DFT results

DyMgPd (P-62m) / DFT (r2SCAN) / theoretical density: 7.59 g cm⁻³ / E_compound − E_competing phases: -14 meV per atom / density of states at the Fermi energy: 0.80 per eV per atom
lutetium oxychloride (R-3m) / optB86b-vdW / theoretical density: 6.85 g cm⁻³ / E_compound − E_competing phases: -101 meV per atom
Co3AlO6 (R3) / DFT (r2SCAN) / modulus of elasticity in shear: 165 GPa / elastic modulus: 412 GPa
K3Au5In (Imma) / r2SCAN+rVV10 / ΔE_f: -0.33 eV atom⁻¹
ZnTe co-doped with 10^17.9 cm⁻³ P and 10^16 cm⁻³ Cl and grown at 475 °C with an anion share of 0.45 / our DFT code (r2SCAN) / decimal logarithm of the hole number density per cubic centimetre: 17.77 / acceptor binding energy: 0.0447 eV / log₁₀ of the charge carried by compensating defects in e per cm³: 15.98 / supersaturation Δμ: 0.0623 eV
ZnTe, doped with 10^19.9 cm⁻³ As, grown at 1000 °C with anion share 0.3 / our DFT code (r2SCAN) / decimal logarithm of the hole number density per cubic centimetre: 19.90 / log₁₀ of the solubility C_sol in cm⁻³: 20.42 / supersaturation Δμ: -0.303 eV
CsInO2 (P63/mmc) / r2SCAN+rVV10 / magnetic moment: 0.00 μ_B/atom
Zn ZIF with Cl at position 2 and H at 4 and 5 / our DFT code (PBE-D4) / bulk modulus K: 8.42 GPa / static permittivity: 2.08 / largest cavity diameter: 11.1 Å
LiRuGe (P4/nmm) / the learned potential PET-MAD / MLIP energy of the lowest competing structure found relative to the crystal (both relaxed with the same MLIP): -20 meV per atom
Br|Si2|Br at +2% strain with 25×10¹² electrons per cm² / Quantum ESPRESSO (PBE, charged gate) / Stark-induced change in the band gap: -9 meV
RbNaGe2O3 (R32) / DFT (r2SCAN) / ΔE_f: -1.56 eV atom⁻¹
V2CN (P63/mmc), (10-13) surface / r2SCAN+rVV10 / γ_surf: 3.12 J/m^2
FeNiAl2 (Fm-3m) / DFT (r2SCAN) / ΔE_f: -0.45 eV atom⁻¹; vs experiment: AlFe0.5Ni0.5 (alloy, Pm-3m): formation enthalpy = -89 kJ/mol (high-temperature direct synthesis calorimetry)
⅓ CCH + ⅓ CN + ⅓ H on the C face of 3C-SiC(111) at +0.8% strain / our DFT code (r2SCAN) / vacuum level relative to the conduction band minimum: 5.58 eV
Br|Si4|H at +3% strain with 17×10¹² holes per cm² / Quantum ESPRESSO (PBE, charged gate) / Stark-induced change in the band gap: 37 meV / t_CET: 1.39 nm
hexagonal lanthanum chloride / DFT (r2SCAN) / theoretical density: 3.77 g cm⁻³ / E_compound − E_competing phases: -450 meV per atom / E_coh per atom: 4.75 eV atom⁻¹; vs experiment: density = 3842 kg/m³ (298 K), cohesive energy = 4.84 eV per atom (heats of formation)